Simulation summary

When PtGe (Pnma) is measured, the volume is 16.08 Å³/atom (diffraction). We ran DFT (PBE) on MnP-type platinum monogermanide (Pnma) and found that its mean atomic volume is 17 A^3/atom.

When the (10-10) face of ordered CuIn0.5Al0.5O2 (P-3m1) (film 13.3 angstroms in thickness) is calculated with HSE06 hybrid DFT, the computed electronic band gap is 1.7 eV.

We ran DFT-LDA on the (010) face of B3AlP2As2 (Cm) (film 6.8 angstroms in thickness) and found that its VBM depth below vacuum is 5.3 eV.

We ran DFT (PBEsol) on the neutral Si vacancy (V_Si) (site 7 of 9) in ordered Ge0.25Si0.75 (P1) (24-atom supercell, Si-rich conditions) and found that its defect formation enthalpy ΔHf is 2.4 eV.

When a 2D form of platinum disulfide (P-3m1) (3-layer stack) is calculated with r2SCAN meta-GGA (remark: doubtful: it includes the strain energy of another functional's geometry), the cleavage energy Ecl is -0.1 J m⁻².

We ran HSE06@PBE on ordered Sn0.5Ge0.5O2 (Cmmm) and found that its computed Eg^dir is 2.762 eV.

We ran DFT (PBE) on C on the N site (C_N) in Sc3NTe3 (P-62m) (1 of 4 replaced) and found that its density of states N(E) averaged over approximately EF ± 0.4 eV is 0.208 states/eV per atom.

We ran DFT (PBEsol) on VHfS4 (P2/m) and found that its total magnetic moment per atom is 0.2 μB/atom.

When Nb5TaN6 (P-62m) is calculated with WC, the density of states N(E) averaged over approximately EF ± 0.4 eV is 0.200 states/eV per atom.

We ran DFT-LDA on a sheet of SnGeSe2 (Pmc21) (3 layers) (remark: doubtful) and found that its EA is 4.6 eV.

We ran PET-MAD-S 1.6 (machine-learned potential) on W on the Mo site (W_Mo) in MoTiN2 (P63/mmc) (1 of 8 replaced) and found that its substitutional energy is 0.3 eV.

We ran r2SCAN meta-GGA on Ga on the Si site (Ga_Si) (next to 1 Ge, 4 Si, 3 V and 2 W) in W3VGe2Si6 (C2/m) (1 of 18 replaced) (remark: doubtful: it includes the strain energy of another functional's geometry) and found that its substitutional energy is 0.5 eV.

We ran rev-vdW-DF2 on the (111) face of cubic diamond (carbon) (16.4 Å layer with hydrogen surface passivation) and found that its EA is 1.4 eV.

We ran r2SCAN meta-GGA on ordered Hf0.5Zr0.5GeO4 (P422) (remark: doubtful) and found that its directional harmonic mean hole mass ⟨1/mh*⟩⁻¹ is 2.095 m_0.

When the (110) face of NbTiSi4 (F222) (film 8.3 angstroms in thickness) is calculated with DFT (PBEsol), the WF is 4.3 eV.

We ran HSE06 hybrid DFT on W on the Ta site (W_Ta) (site 2 of 2) in ordered Na0.5Li0.5TaO3 (R3) (1 of 8 replaced) and found that its computed largest energy gap near the Fermi level is 3.677 eV and its computed energy gap between occupied and unoccupied states is 0.000 eV.